Simulation summary

Q: What does PBEsol give for a (111)-oriented surface of Cu3Au-type PtCu3 (8.6 Å thin film) (remark: doubtful: it includes the strain energy of another functional's geometry)?
A: The E_surf is 1.7 J m⁻².

Q: What does PBE+D3(BJ) give for Zn incorporated on the Ga sublattice in rhombohedral gallium(II) sulfide (GaS) (R-3m) (sublattice concentration 1/14)?
A: The unit cell dimension a is 3.637 angstrom, the unit-cell parameter c is 22.63 angstrom, the average distance from the dopant site to its 4 nearest neighbors is 2.365 angstrom and the atomic volume change ΔΩ/Ω_0 is -1.007 %.

Q: What does HSE06@PBE give for a (100)-oriented surface of tetragonal BaCdSbF (P4/nmm) (9.3 Å thin film)?
A: The E_vac − E_CBM is 2.2 eV.

Q: What does GFN1-xTB (tight binding) give for monoclinic PbSi5C6 (Cm)?
A: The atomic volume is 12 Å³/atom.

Q: What does LDA give for a (100)-oriented surface of orthorhombic ordered Hf0.5Zr0.5O2 (Pmmn) (5.3 Å thin film)?
A: The IP is 4.9 eV.

Q: What does optB88-vdW give for a 2D sheet of romarchite (stannous oxide) (2L)?
A: The E_vac − E_CBM is 3.2 eV.
As measured, SnO (P4/nmm) has an electron affinity of 3.8 eV (printed film about 4 nm thick, UPS).

Task: estimate the PBEsol result for a (010)-oriented surface of monoclinic ordered Cd0.5Zn0.5Se (Cm) (6.2 Å thin film).
Answer: IP 5.8 eV

Q: What does PBEsol give for heazlewoodite (nickel subsulphide)?
A: The atomic volume is 13 Å³/atom.
As measured, it has a volume of 13.60 Å³/atom (diffraction).